DFT results

Compound  Space group  Case  Functional  Remark  Result  experimental value
ordered Sc$_{0.75}$Al$_{0.25}$N  I4/mmm  carbon on the nitrogen site (next to 1 Al and 5 Sc), 1 of 16 replaced  PBE  doubtful  total magnetic moment per cell 0.461 μB; maximum local spin moment 0.109 μB  -
w-BN  P63mc  (10-10) surface, 6.6 Å film  HSE06@PBE  -  calculated energy band gap 5.5 eV  bulk BN (hexagonal, P63/mmc): band gap = 6.5 eV (approximate value)
TiNbGe$_2$  Cmmm  -  RPBE  -  DOS within ~0.2 eV of E$_F$ 0.518 states/eV per atom; average Fermi velocity 4.219 10⁵ m/s  -
CaMnBi$_2$ (100) surface  P4/nmm  9.0 Å thick film  PBE  not the ground state  magnetic moment 0.7 Bohr magnetons per atom  -
AuSbTe$_2$ (11-20) surface  R3m  6.2 Å thick film  MACE-MPA-0 (machine-learned potential)  -  surface energy σ 0.3 J/m^2  -
ZnSiPAs  R3m  neutral As-on-P antisite, 28-atom cell  LDA  -  DOS within ~0.4 eV of E$_F$ 0.099 states/eV per atom  -
BaSrPI  R3m  neutral barium vacancy, 28-atom supercell, referenced to the pure elements  PBE  doubtful: it includes the strain energy of another functional's geometry  formation enthalpy 4.4 eV  -
CoAuSe$_4$  P2$_1$/c  -  PBE  -  cell volume per atom 20 Å^3/atom  -
gamma-TiAl (110) surface  P4/mmm  10.0 Å thick film  PBE  -  work function Φ 4.0 eV  -
Hf$_2$ZrSe$_3$Te$_3$  P3m1  -  r2SCAN  -  DOS within ~0.4 eV of E$_F$ 0.166 states/eV per atom  -
half-Heusler NiMnSb  F-43m  neutral Ni vacancy, 24-atom cell  PBE  -  mean radial displacement of the defect's first coordination shell (positive outward) -0.056 Å; largest atomic shift in the host crystal 0.074 Å  -
BaSrHfTiO6  Pmmm  -  vdW-DF-cx  -  orientationally averaged effective hole mass (harmonic average) 1.213 mₑ  -
CoPt$_2$NiSi$_4$  Pm  aluminum on the nickel site, 1 of 4 replaced  PBE  -  DOS within ~0.4 eV of E$_F$ 0.321 states/eV per atom  -
YSc$_2$In$_3$N$_6$ (100) surface  C2/m  9.8 Å thick film  MACE-MPA-0+D3(BJ) (machine-learned potential)  -  surface energy σ 2.4 J/m^2  -
Cu$_3$Au$_5$  I4/mmm  neutral gold on the copper site (next to 8 Au and 4 Cu), 32 atoms per supercell  PBEsol  -  mean radial displacement of the defect's first coordination shell (positive outward) 0.048 Å; largest atomic shift in the host crystal 0.073 Å  -
Ta$_2$Nb$_4$CN$_2$  C2  -  PBEsol  doubtful: it includes the strain energy of another functional's geometry  excess enthalpy over a mechanical mixture of P-31m Ta$_6$CN$_2$ and P-31m Nb$_6$CN$_2$ -4.149 meV per atom  -
CaMgO$_4$ (001) surface  P2$_1$/c  5.2 Å thick film  PBEsol  -  E$_{vac}$ − E$_{CBM}$ 1.5 eV  -
beta-brass (CuZn)  -  (110) face, 6.2 Å thick film  PBEsol  -  DOS within ~0.2 eV of E$_F$ 0.361 states/eV per atom  -
NiFe  P-6m2  -  PBEsol  -  DOS within ~0.2 eV of E$_F$ 0.931 states/eV per atom; average Fermi velocity 3.275 10⁵ m/s; spin polarization ratio near the Fermi energy -43.57 %; maximum local spin moment 2.375 μB  Fe0.5Ni0.5 (alloy, Fm-3m): ordered moment = 2.6 μB (for Fe, neutron diffraction and magnetometry)
ordered In$_{0.5}$Ga$_{0.5}$Sb (100) surface  Pmn2$_1$  8.9 Å thick film  HSE06+D3(BJ)  -  E$_{vac}$ − E$_{CBM}$ 3.6 eV  -
ordered In$_{0.5}$Ga$_{0.5}$P (100) surface  Pmn2$_1$  6.0 Å thick film  HSE06@PBE  -  calculated lowest direct bandgap 2.203 eV  bulk In0.5Ga0.5P (alloy, F-43m): band gap = 1.98 eV
rhombohedral LaGaO3  R-3c  -  PBEsol+D3  -  calculated lowest direct bandgap 3.738 eV  LaGaO3 (Pnma): band gap = 4.4 eV
ordered In$_{0.5}$Al$_{0.5}$Sb (11-20) surface  R3m  6.8 Å thick film  PBE  -  VBM depth below vacuum 4.8 eV  -
α-quartz SiO$_2$ (0001) surface  -  5.5 Å thick film  TPSS  -  calculated lowest direct bandgap 3.941 eV  bulk SiO2 (P42/mnm): optical gap = 8.75 eV (single crystal, 290 K, optical absorption threshold)
alpha-Bi$_2$O$_3$ (010) surface  P2$_1$/c  8.1 Å thick film  r2SCAN  -  E$_{vac}$ − E$_{CBM}$ 2.3 eV  -
MgH$_4$O$_2$Cl$_2$  C2/m  neutral oxygen vacancy, 36-atom supercell, referenced to the pure elements  PBE  -  formation enthalpy 3.5 eV  -
NaLi$_5$Cl$_4$Br$_2$  C2/m  -  PET-MAD-S 1.6 (machine-learned potential)  -  cell volume per atom 19 Å^3/atom  -
defect stannite ZnGa$_2$S$_4$ (101) surface  -  4.6 Å thick film  r2SCAN  -  VBM depth below vacuum 6.6 eV  -
Nb$_2$WRuN$_3$ (100) surface  Imm2  8.4 Å thick film  PBEsol  -  surface energy σ 1.6 J/m^2  -
SnSi$_2$O$_6$  C2  -  PBE  doubtful: it includes the strain energy of another functional's geometry  formation energy -2.2 eV atom⁻¹  -
MgGa$_3$  P6$_3$/mmc  neutral hydrogen interstitial, supercell of 24 atoms, under magnesium-rich conditions  r2SCAN  doubtful  formation enthalpy 0.6 eV  -
MgHf$_2$O$_5$ (001) surface  Cmcm  10.5 Å thick film  PBE  -  E$_{vac}$ − E$_{CBM}$ 1.9 eV  -